Calculated properties

Ag₂AlGaTe₄ (I-4, no. 82) by HSE06@PBE => computed lowest direct bandgap 1.497 eV
SnGeO₄ (Cm, no. 8) by HSE06 => computed lowest direct bandgap 3.237 eV
In2AlBN4 (Amm2) by PBEsol+D3(BJ) => computed lowest direct bandgap 0.606 eV
SrMgYTaO₆ (F-43m, no. 216) by sX-LDA => computed lowest direct bandgap 4.455 eV
Sc6SiC2I6 (C2/m) by HSE06+D3(BJ) => computed lowest direct bandgap 1.137 eV
SnGe₃O₆ (R3, no. 146) by DD-PBE0 => computed lowest direct bandgap 4.726 eV
MgHfTiO5 (Cmc21), +1.6% biaxial strain in the (001) plane by HSE06 => computed lowest direct bandgap 4.919 eV
PbHg₃S₃Te (R3m, no. 160) by HSE06 => computed lowest direct bandgap 0.591 eV
MgZn₃S₂Te₂ (R3m, no. 160), on the lattice of CdZn3S2Te2 by r2SCANh => computed lowest direct bandgap 1.479 eV
P4S9 (P21/c), -2% uniaxial strain along [100] by HSE06+D3(BJ) => computed lowest direct bandgap 3.430 eV, directionally averaged hole effective mass (harmonic mean) 0.994 mₑ
Se₃S₂ (Cc, no. 9) by M06-2X => computed lowest direct bandgap 4.792 eV
Te₂SeSO₈ (Cm, no. 8), +1% uniaxial strain along [010] by HSE06 => computed lowest direct bandgap 4.210 eV
C₂₄H₁₈N₆ (P-1, no. 2), -1.2% biaxial strain in the (010) plane by LDA => computed lowest direct bandgap 0.221 eV
C₂H₁₂F₆N₆Ti (C2/m, no. 12), +2.4% biaxial strain in the (001) plane by evGW@r2SCAN => computed lowest direct bandgap 9.078 eV
SnPb₂Si₁₃ (P-42m, no. 111), +1.2% biaxial strain in the (001) plane by HSE06 => computed lowest direct bandgap 0.370 eV
LaAu2InO4 (C2/m) by optPBE-vdW => computed lowest direct bandgap 1.309 eV
Si₂N₂O (Cmc2₁, no. 36) by r2SCAN => computed lowest direct bandgap 5.631 eV
C₆H₁₆ClIN₂Zn (C2/c, no. 15), at 1 GPa by r2SCAN+D4 => computed lowest direct bandgap 5.235 eV
Lu3Cu3SeS5 (P31m), +3% shear strain between [1-100] and [11-20] by HSE06 => computed lowest direct bandgap 2.956 eV, directionally averaged hole effective mass (harmonic mean) 0.617 mₑ, strain-induced change in total energy 2.531 meV/atom, shear stress 1.325 GPa
SnSSe (Ima2, no. 46) by r2SCAN+D3(BJ) => computed lowest direct bandgap 2.227 eV
RbIn2TlSe4 (P-6m2) by rSCAN => computed lowest direct bandgap 1.401 eV
Hg₆TeS₅ (P31m, no. 157) by PBE0 => computed lowest direct bandgap 0.823 eV
In₈Al₂P₈BiSb (Pm, no. 6) by HSE12s => computed lowest direct bandgap 0.566 eV
SrPdBr₆ (R-3, no. 148), +2% uniaxial strain along [1-100] by PBEsol => computed lowest direct bandgap 0.802 eV
kawazulite (Bi₂Te₂Se), +0.75% uniaxial strain along [1-100] by TM => computed lowest direct bandgap 0.334 eV; vs experiment: unstrained Bi2Te2Se (kawazulite, rhombohedral tetradymite-type, R-3m): band gap = 0.3 eV (single crystal, 295 K, infrared reflectance with Kramers-Kronig analysis)
Mg₃CrO₆ (R3, no. 146) by HSE06 => computed lowest direct bandgap 2.143 eV
C10H2Cl2O2S2 (P21/c), at 4 GPa by HSE06+D3(BJ) => computed lowest direct bandgap 1.055 eV
YScN₂ (C2/m, no. 12), -4.5% uniaxial strain along [010] by HSE06 => computed lowest direct bandgap 1.373 eV
Ag₂S₃ (Fdd2, no. 43) by WC => computed lowest direct bandgap 0.927 eV
N₂S₃O₂ (C2/c, no. 15) by HSE06+D3(BJ) => computed lowest direct bandgap 2.359 eV
Li₂CdGeSe₂Te₂ (Fmm2, no. 42) by HSE06 => computed lowest direct bandgap 1.432 eV
CuOCl (Pna21) by PBEsol0 => computed lowest direct bandgap 0.824 eV